Computed values

When sodium gold selenide (NaAuSe) (space group Cmcm) is calculated with BEEF-vdW, the polycrystalline shear wave velocity is 1.074 km s⁻¹ and the Debye temperature Θ_D from the average sound velocity is 120.0 K.

We ran MS-PBEl on CdHg3S2Te2 (space group R3m) (-2% uniaxial strain along [1-100]) and found that its energy relative to the unstrained structure is 1.464 meV atom⁻¹ and its axial stress under uniaxial loading (tensile positive) is -0.759 GPa.

When rutile SnO₂ (-2.25% (100) biaxial strain) is calculated with DFT-HSE06, the cell parameter along the c axis is 3.121 angstrom, the calculated density is 7.041 g/cm³, the mean nearest-neighbour distance is 2.042 angstrom, the shortest O nearest-neighbour distance is 2.042 angstrom, the longest O bond length in the first coordination shell is 2.062 angstrom and the strain component in the direction normal to (100) is 2.856 %. Experiment gives unstrained SnO2 (tetragonal, P42/mnm) a = 4.738, c = 3.187 Å and a density of 6950 kg/m³ (293 K).

We ran DFT-r2SCAN on cesium thallium arsenide (Cs₄TlAs₃) (space group Pmm2) and found that its atomic volume is 42.1 Å^3/atom.

When hafnium titanium rhodium silicide (Hf₃TiRh₄Si₄) (space group P1̄) is calculated with DFT-HSE06 (remark: doubtful: it includes the strain energy of another functional's geometry), the formation enthalpy is -1.21 eV per atom.

We ran DFT-HSE06 on PoCl₂ (space group P4/mmm) (Pmmm initial structure) and found that its atomic volume is 27.6 Å^3/atom. Experiment gives PoCl2 (Pmmm) a volume of 23.77 Å³/atom (diffraction).

When yttrium gallium oxide (YGaO₃) (space group Imma) is calculated with DFT-r2SCAN, the calculated density is 6.195 g/cm³, the mean nearest-neighbour distance is 2.018 angstrom, the unit-cell parameter a is 5.346 angstrom, the b is 7.717 angstrom, the cell parameter along the c axis is 5.369 angstrom and the average nearest-neighbor distance at the 5-coordinate Y site is 2.301 angstrom.

When the La-Co-Pd compound La₆Co₂Pd (space group P3̄1m) is calculated with HISS, the atomic volume is 33.9 Å^3/atom.

When Cu3AsS3Se (space group Cm) is calculated with DFT-r2SCAN, the N(E) within ~0.2 eV of E_F is 0.108 states/eV per atom.

When zirconium aluminum silicide (Zr₆AlSi) (space group P6̄m2) is calculated with mTASK, the calculated bandgap is 0.00 eV.

We ran DFT-HSE06 on the Rh-Ag-Cu-Al compound RhAgCuAl₅ (space group P3m1) (remark: doubtful: it includes the strain energy of another functional's geometry) and found that its formation enthalpy is -0.38 eV per atom.

When Ga₂PAs (space group R3̄m) is calculated with optB88-vdW, the formation enthalpy is -0.24 eV per atom.

We ran PET-OMat-S (machine-learned potential) on Sr₂Pd₄As₃Sb (space group P4̄m2) and found that its atomic volume is 21.3 Å^3/atom.

We ran MN12-SX on Cr₄BC (space group I422) and found that its N(E) within ~0.2 eV of E_F is 0.408 states/eV per atom.

We ran DFT-PBEsol on LuSeO₃F (space group P1̄) (-1.5% (001) biaxial strain, out-of-plane dimension fixed) and found that its CBM effective mass is 1.72 m0.

We ran r²SCAN+D3(BJ) on zinc telluride (ZnTe) (space group R3̄m) and found that its atomic volume is 27.7 Å^3/atom. Experiment gives ZnTe (F-43m) a volume of 28.22 Å³/atom (diffraction).

We ran rVV10 on the Rh-Pd-In compound RhPdIn₂ (space group Pm3̄m) and found that its atomic volume is 17.8 Å^3/atom.

When C₁₂H₂₀CoN₂O₁₂ (space group C2/m) is calculated with vdW-DF-C09, the total magnetic moment per atom is 0.06 μB/atom.

We ran PBEsol+DMFT on vanadium indium oxide (V₂InO₆) (space group C2/m) (+2.25% (001) biaxial strain, out-of-plane dimension fixed) and found that its calculated bandgap is 0.00 eV.

We ran SevenNet-l3i5 (machine-learned potential) on the Fe-Pd compound Fe₇Pd₂ (space group P3̄m1) and found that its bulk elastic modulus is 155 GPa.

When chromium indium telluride (CrInTe₄) (space group P2/m) (in the CrAuTe₄ lattice) is calculated with DFT-PBEsol, the N(E) within ~0.4 eV of E_F is 0.604 states/eV per atom and the highest spin moment of any atom is 2.728 μB.

When the Ca-Au-Bi compound CaAu₄Bi₂ (space group R3̄m) is calculated with r²SCAN+rVV10, the N(E) within ~0.2 eV of E_F is 0.340 states/eV per atom.

We ran DFT (LDA) on C₆H₄ClNO (space group P2₁) (under 0.5 GPa pressure) and found that its calculated min. direct gap is 0.752 eV.

When Pd10SeS7 (space group P1) (+2% uniaxial strain along [010]) is calculated with DFT-HSE06, the N(E) within ~0.4 eV of E_F is 0.320 states/eV per atom.